According to LDA, MoS₆Se₂W₃ [Imm2, #44] (-2% biaxial strain parallel to (010)) has a V/N of 17.1 Å^3/atom. According to SevenNet-0 (machine-learned potential), O₃Pr₂ [P-3m1, #164] has a V/N of 16.1 Å^3/atom. Experiment gives O3Pr2 (P321) a volume of 15.40 Å³/atom (diffraction).